Rb7Au5O2 (Immm): theory against experiment

Volume: calculated: PBE 33.49 Å³/atom; r²SCAN 31.35 Å³/atom | measured: 31.26 Å³/atom (diffraction); 31.53 Å³/atom (diffraction)